DFT results

tetragonal O6Pb2SnTi (space group P4/mmm) was studied in SevenNet-l3i5 (machine-learned potential), where its elastic constant C44 equals 72.42 GPa. Within vdW-DF-cx, L21 AgAuZn2 is found to have an elastic constant C44 of 62.56 GPa and a Poisson's ratio (Hill average) of 0.403. tetragonal ordered ZnSe0.4Te0.6 (space group I-4m2) was studied in Stillinger-Weber (force field), where its elastic constant C44 equals 33.50 GPa, its Poisson's ratio (Hill average) equals 0.318, its longitudinal speed of sound in a polycrystal equals 4.445 km/s, its transverse speed of sound in a polycrystal equals 2.295 km/s and its elastic Debye temperature equals 257.8 K. tetragonal CN4Ta2V3 (space group I4/mmm) was studied in PET-MAD-S 1.6 (machine-learned potential), where its elastic constant C44 equals 100.7 GPa. YMnBi2 (space group I4/mmm) was studied in MACE-MPA-0 (machine-learned potential), where its elastic constant C44 equals 16.78 GPa. hexagonal ordered Ta0.5Nb0.5N (space group P-6m2) was studied in MACE-MPA-0 (machine-learned potential), where its elastic constant C44 equals 124.2 GPa, its Poisson's ratio (Hill average) equals 0.311, its longitudinal speed of sound in a polycrystal equals 7.444 km/s, its transverse speed of sound in a polycrystal equals 3.898 km/s and its elastic Debye temperature equals 585.2 K. tetragonal AlIrRuTi (space group P4mm) was studied in DFT (PBEsol), where its elastic constant C44 equals 122.5 GPa, its Poisson's ratio (Hill average) equals 0.312, its longitudinal speed of sound in a polycrystal equals 5.822 km/s, its transverse speed of sound in a polycrystal equals 3.043 km/s and its elastic Debye temperature equals 422.3 K. Within MACE-MPA-0 (machine-learned potential), tetragonal AgAl2Cu (space group P4/mmm) is found to have an elastic constant C44 of 16.39 GPa, a Poisson's ratio (Hill average) of 0.390, a longitudinal speed of sound in a polycrystal of 4.554 km/s, a transverse speed of sound in a polycrystal of 1.933 km/s and an elastic Debye temperature of 263.5 K. gold was studied in r2SCAN meta-GGA, where its elastic constant C44 equals 27.08 GPa, its Poisson's ratio (Hill average) equals 0.441, its longitudinal speed of sound in a polycrystal equals 3.116 km/s, its transverse speed of sound in a polycrystal equals 1.014 km/s and its elastic Debye temperature equals 132.1 K. As measured, it has a C44 of 42 GPa (cubic, single crystal, 296.5 K), a Poisson's ratio of 0.4269 (cubic, 298 K), a longitudinal speed of sound of 3.24 km/s (approximate), a transverse speed of sound of 1200 m/s (293 K, hard drawn) and a Debye temperature of 165 K (low-temperature value). Within DFT (PBEsol), Li2RuAl (space group F-43m) is found to have an elastic constant C44 of 66.71 GPa, a Poisson's ratio (Hill average) of 0.302, a longitudinal speed of sound in a polycrystal of 5.673 km/s, a transverse speed of sound in a polycrystal of 3.021 km/s and an elastic Debye temperature of 426.8 K. trigonal Al2In4PSb5 (space group P3m1) was studied in SevenNet-0 (machine-learned potential), where its elastic constant C44 equals 12.62 GPa, its Poisson's ratio (Hill average) equals 0.366, its Vickers hardness (empirical estimate) equals 1.886 GPa, its longitudinal speed of sound in a polycrystal equals 3.464 km/s, its transverse speed of sound in a polycrystal equals 1.594 km/s and its elastic Debye temperature equals 167.6 K. Within PET-OMat-S (machine-learned potential), W3Mn (space group R-3m) is found to have an elastic constant C44 of 113.7 GPa, a Poisson's ratio (Hill average) of 0.302, a longitudinal speed of sound in a polycrystal of 5.011 km/s, a transverse speed of sound in a polycrystal of 2.667 km/s and an elastic Debye temperature of 358.5 K. Within SevenNet-l3i5 (machine-learned potential), rhombohedral AlCNbSi (space group R3m) (remark: doubtful: it relaxed to a cell whose proportions differ from the given one's by over 8%) is found to have an elastic constant C44 of 38.54 GPa, a Poisson's ratio (Hill average) of 0.363, a longitudinal speed of sound in a polycrystal of 7.003 km/s, a transverse speed of sound in a polycrystal of 3.247 km/s and an elastic Debye temperature of 460.2 K. Within GFN1-xTB (tight binding), tetragonal ordered Sn0.125Si0.875 (space group I-42m) (with the lattice vectors of GeSi7) is found to have an elastic constant C44 of 51.20 GPa, a Poisson's ratio (Hill average) of 0.321, a longitudinal speed of sound in a polycrystal of 7.249 km/s, a transverse speed of sound in a polycrystal of 3.725 km/s and an elastic Debye temperature of 441.4 K. K (space group Im-3m) was studied in DFT (PBE), where its elastic constant C44 equals 4.13 GPa and its Poisson's ratio (Hill average) equals 0.320. Experiment gives it a C44 of 1.9 GPa (cubic, single crystal, 298 K, adiabatic) and a Poisson's ratio of 0.35 (bcc, 298 K, annealed). tetragonal lithium phosphate (space group I4/mmm) was studied in SevenNet-0 (machine-learned potential), where its elastic constant C44 equals 100.6 GPa, its Poisson's ratio (Hill average) equals 0.165, its longitudinal speed of sound in a polycrystal equals 8.256 km/s, its transverse speed of sound in a polycrystal equals 5.227 km/s and its elastic Debye temperature equals 854.1 K. Within DFT (PBEsol), tetragonal niobium arsenide (space group I41md) is found to have an elastic constant C44 of 92.67 GPa, a Poisson's ratio (Hill average) of 0.271, a longitudinal speed of sound in a polycrystal of 6.120 km/s, a transverse speed of sound in a polycrystal of 3.429 km/s and an elastic Debye temperature of 440.6 K. Experiment gives it a Debye temperature of 450 K (Weyl semimetal phase, single crystal, calorimetric, thermal relaxation calorimetry). Within PET-OMAD-S (machine-learned potential), tetragonal ordered InP0.5Sb0.5 (space group P-4m2) is found to have an elastic constant C44 of 18.07 GPa. Within SevenNet-0 (machine-learned potential), hexagonal Fe6NbSn6 (space group P6/mmm) is found to have an elastic constant C44 of 0.48 GPa and a Poisson's ratio (Hill average) of 0.439. Within Stillinger-Weber (force field), trigonal ordered Cd0.5Hg0.5S0.5Se0.5 (space group P3m1) is found to have an elastic constant C44 of 25.12 GPa, a Poisson's ratio (Hill average) of 0.297, a longitudinal speed of sound in a polycrystal of 3.801 km/s, a transverse speed of sound in a polycrystal of 2.042 km/s and an elastic Debye temperature of 228.1 K. Within DFT (PBEsol), cubic lanthanum monosulfide (space group Fm-3m) (with the lattice vectors of LaSe) is found to have an elastic constant C44 of 24.62 GPa, a Poisson's ratio (Hill average) of 0.232, a longitudinal speed of sound in a polycrystal of 4.366 km/s, a transverse speed of sound in a polycrystal of 2.579 km/s and an elastic Debye temperature of 282.6 K. Experimentally, unstrained LaS (Fm-3m) has a Debye temperature of 276 K (calorimetric, low-temperature specific heat). Ga5PSb4 (space group I-4) was studied in PET-MAD-S 1.6 (machine-learned potential), where its elastic constant C44 equals 44.53 GPa. Within PET-OMAD-S (machine-learned potential), TaTiN2 (space group P-6m2) is found to have an elastic constant C44 of 140.6 GPa, a Poisson's ratio (Hill average) of 0.238, a longitudinal speed of sound in a polycrystal of 6.964 km/s, a transverse speed of sound in a polycrystal of 4.084 km/s and an elastic Debye temperature of 624.0 K. Within PET-OMAD-S (machine-learned potential), tetragonal ordered Sc0.5Ga0.5N (space group P4/mmm) is found to have an elastic constant C44 of 160.8 GPa. Within PET-OMat-S+D3(BJ) (machine-learned potential), Ga4Te3Se (space group P3m1) is found to have an elastic constant C44 of 9.18 GPa and a Poisson's ratio (Hill average) of 0.238. rhombohedral CdO2Sr (space group R-3m) (with the lattice vectors of SrCaO2) was studied in SevenNet-l3i5 (machine-learned potential), where its elastic constant C44 equals 24.54 GPa, its Poisson's ratio (Hill average) equals 0.359, its longitudinal speed of sound in a polycrystal equals 4.437 km/s, its transverse speed of sound in a polycrystal equals 2.083 km/s and its elastic Debye temperature equals 277.7 K. Within CHGNet 0.3.0 (machine-learned potential), hexagonal tungsten phosphide (space group P-6m2) is found to have an elastic constant C44 of 35.13 GPa, a Poisson's ratio (Hill average) of 0.419, a longitudinal speed of sound in a polycrystal of 4.411 km/s, a transverse speed of sound in a polycrystal of 1.644 km/s and an elastic Debye temperature of 228.1 K. In the lab, WP (Pnma) shows a Debye temperature of 472 K (single crystal, calorimetric, low-temperature specific heat). Within r2SCAN meta-GGA, rhodium metal is found to have an elastic constant C44 of 196.7 GPa. In experiments on it, the C44 is 184.1 GPa (single crystal, 300 K). Within PET-OMat-S (machine-learned potential), rhombohedral CHfNV (space group R3m) is found to have an elastic constant C44 of 143.1 GPa. Within PET-OMat-S (machine-learned potential), tetragonal ordered Cd0.5Hg0.5Te (space group P-4m2) is found to have an elastic constant C44 of 19.43 GPa, a Poisson's ratio (Hill average) of 0.320, a longitudinal speed of sound in a polycrystal of 2.821 km/s, a transverse speed of sound in a polycrystal of 1.452 km/s and an elastic Debye temperature of 145.7 K. Within PET-OMat-S (machine-learned potential), tetragonal CdPb4Se5 (space group I4/mmm) is found to have an elastic constant C44 of 12.05 GPa and a Poisson's ratio (Hill average) of 0.277. Al (space group Fm-3m) was studied in r2SCAN meta-GGA, where its elastic constant C44 equals 49.36 GPa. Experimentally, it has a C44 of 28.5 GPa (single crystal, 293 K, ultrasonic).